- CsOs2O6 in Fd-3m: rVV10 volume per atom 15.1 Å^3/atom
- tetragonal zircon BiVO4 in I41/amd: PBE+D3 lattice parameter a 7.329 Å, unit-cell parameter c 6.459 Å; vs lab value: a = 7.303, c = 6.458 Å (dreyerite, zircon type)
- CsTa₃O₆(SeO₃)₂ in P3̄m1: r²SCANh computed band gap 4.03 eV
- GdNi in Cmcm: r²SCAN+D3 magnetization M 3.72 Bohr magnetons per atom; vs lab value: saturation moment per atom = 3.7 μB (bulk magnetization)
- C15 GdFe₂: vdW-DF2 Gd spin moment 7.33 Bohr magnetons, Fe spin moment 2.18 Bohr magnetons
- K₃Cu₃Th₂S₇ in Cmcm: vdW-DF3-opt2 E_f -1.40 eV atom⁻¹
- neodymium aluminate perovskite in R3̄c: BLYP ion-clamped dielectric constant 4.43
- calcium metagermanate perovskite in Pnma: r²SCAN+D3 compression modulus 204 GPa; vs lab value: bulk modulus = 194 GPa (orthorhombic perovskite, single crystal, high-pressure single-crystal X-ray diffraction)
- brucite magnesium hydroxide in P3̄m1: LAK compression modulus 58 GPa; vs lab value: bulk modulus = 42 GPa (brucite)
- cubic BAs in F-43m, on the r2SCAN structure: G0W0 from HSE06 computed band gap 2.20 eV; vs lab value: band gap = 1.83 eV (zincblende, single crystal, UV-Vis transmission)
- BaNiF4 in Cmc21: r²SCAN+D3 volume per atom 14.3 Å^3/atom; vs lab value: volume = 14.59 Å³/atom (296 K, diffraction)
- delta3-molybdenum mononitride: rVV10 E_f -0.43 eV atom⁻¹; vs lab value: MoN (phase not stated): formation enthalpy = -70 kJ/mol
- delta-AuSn in P63/mmc: BLYP volume per atom 26.1 Å^3/atom; vs lab value: volume = 22.35 Å³/atom (diffraction)
- α-dysprosium(III) sulfide, structure from r2SCAN relaxation: PBE0 (remark: 4f levels left out) computed smallest valence-to-conduction band separation at the same k-point 2.19 eV; vs lab value: band gap = 1.77 eV (orthorhombic)
- platinum diarsenide in Pa3̄: BLYP E_f -0.40 eV atom⁻¹; vs lab value: formation enthalpy = -0.6071 eV/atom (powder, 298 K, torsion effusion decomposition pressures)
- SrCu2O2 in I41/amd: r²SCANh computed smallest valence-to-conduction band separation at the same k-point 2.91 eV; vs lab value: band gap = 3.2 eV (p-type)
- scheelite strontium tungstate in I4₁/a, structure from r2SCAN relaxation: QSGW with the vertex computed smallest valence-to-conduction band separation at the same k-point 7.77 eV
- B19 TiPt in Pmma: PBE E_f -0.93 eV atom⁻¹
- α-BeH2 in Ibam: rev-vdW-DF2 lattice parameter a 4.083 Å, unit-cell parameter b 8.955 Å, unit-cell parameter c 7.627 Å; vs lab value: a = 4.16, b = 9.082, c = 7.707 Å (diffraction, on the paper's own axes)
- RbOs2O6 in Fd-3m: r2SCAN volume per atom 14.4 Å^3/atom; vs lab value: volume = 14.34 Å³/atom (2 K, diffraction)
- neodymium vanadate in I4₁/amd: r2SCAN NAC-corrected ω_max at Γ 955 cm-1
- KCu3S2 in C2/m: r²SCAN0 volume per atom 18.0 Å^3/atom; vs lab value: volume = 18.23 Å³/atom (diffraction)
- WOF4 in P-1: revPBE (remark: it relaxed far from the starting structure) E_f -2.55 eV atom⁻¹; vs lab value: WOF4 (C2/m): formation enthalpy = -1394.4 kJ/mol (298.15 K)
- BaSO4 in Pnma: PBE ion-clamped dielectric constant 2.81